DFT results

Calculations on Li2BiSeBr3 (R3m) with r2SCAN+D4 yield a mean atomic volume of 28.1 Å³ per atom.

Calculations on Lu₃Al₂F₁₅ (P1̄) with r2SCAN yield a mean atomic volume of 14.5 Å³ per atom.

With r2SCAN, we obtain for Nb₃In (Pm3̄n) a mean atomic volume of 18.7 Å³ per atom. Experimentally, it has a volume of 18.64 Å³/atom (diffraction).

Calculations on KNa2Ag2Cl5 (I4/mmm) with PBEsol yield a mean atomic volume of 22.6 Å³ per atom.

With r2SCAN, we obtain for PbP (R3m) a mean atomic volume of 28.9 Å³ per atom.

With r2SCAN, we obtain for RbNi3HgS2 (R-3m) a mean atomic volume of 22.2 Å³ per atom.

With r2SCAN, we obtain for LiBO₂ (Pca2₁) a mean atomic volume of 7.2 Å³ per atom. When LiBO2 (P21/c) is measured, the volume is 9.26 Å³/atom (diffraction).

With r2SCAN+rVV10, we obtain for Pb₂Ge₇Te₉ (P31m) a mean atomic volume of 28.9 Å³ per atom.

Calculations on GaAlB (P-3m1) with r2SCAN yield a mean atomic volume of 12.7 Å³ per atom.

Calculations on Pb(HCO2)(OH) (P-1) with r2SCAN yield a mean atomic volume of 12.6 Å³ per atom.

Calculations on Zr₂B₂C (R3̄m) with PBE yield a mean atomic volume of 11.4 Å³ per atom.

Calculations on Sr₃Bi₂O₃Te₃ (R3m) with r2SCAN+rVV10 yield a mean atomic volume of 26.7 Å³ per atom.

Calculations on SbSeI (Pnma) with r2SCAN+rVV10 yield a mean atomic volume of 32.0 Å³ per atom. In the lab, it shows a volume of 31.15 Å³/atom (diffraction).

Calculations on Ba₂NbO₃F₂ (I4mm) with r2SCAN+rVV10 yield a mean atomic volume of 16.5 Å³ per atom.

Calculations on Na3BeF5 (P4/nmm) with r2SCAN yield a mean atomic volume of 12.2 Å³ per atom.

With r2SCAN, we obtain for YIr (Pnma) a mean atomic volume of 21.9 Å³ per atom. In the lab, YIr (Pm-3m) shows a volume of 19.65 Å³/atom (diffraction).

With r2SCAN, we obtain for Ti4MoSb (P4/mmm) a mean atomic volume of 17.2 Å³ per atom.

With r2SCAN+rVV10, we obtain for SrSbSe₂F (P4/nmm) a mean atomic volume of 23.9 Å³ per atom.

With PBE, we obtain for Mg3PtAu2In3 (P-62m) a mean atomic volume of 20.4 Å³ per atom.

Calculations on Ti4WSb (Cmmm) with r2SCAN yield a mean atomic volume of 17.1 Å³ per atom.

Calculations on BeHI (P2₁2₁2₁) with r2SCAN+rVV10 yield a mean atomic volume of 18.9 Å³ per atom.

Calculations on Ca10V6O25 (P-3) (no spin) with r2SCAN yield a mean atomic volume of 13.7 Å³ per atom.

Calculations on Th₅SiSb₃ (P6₃/mcm) with r2SCAN+rVV10 yield a mean atomic volume of 28.1 Å³ per atom.

With r2SCAN, we obtain for K₄ZrTe₃Se (Pnma) a mean atomic volume of 40.5 Å³ per atom.

With r2SCAN, we obtain for LiNbSi₂O₇·3H₂O (P1) a mean atomic volume of 9.7 Å³ per atom.

Calculations on TlCu₃Se₂ (C2/m) with r2SCAN yield a mean atomic volume of 19.7 Å³ per atom.

With r2SCAN, we obtain for Cu₃PaS₄ (P4̄3m) a mean atomic volume of 23.4 Å³ per atom.

With PBEsol, we obtain for BaTlPb (P3m1) a mean atomic volume of 35.6 Å³ per atom.

With r2SCAN+rVV10, we obtain for CrO3 (Cmcm) a mean atomic volume of 14.2 Å³ per atom. When CrO3 (Ama2) is measured, the volume is 14.71 Å³/atom (diffraction).

Calculations on Tl₂Se₃Cl₂ (C2) with r2SCAN+rVV10 yield a mean atomic volume of 29.6 Å³ per atom.

With r2SCAN, we obtain for Na₃Hg₅Sb (P6₃/mcm) a mean atomic volume of 25.4 Å³ per atom.

With r2SCAN, we obtain for CsInO₂ (Pna2₁) a mean atomic volume of 21.4 Å³ per atom.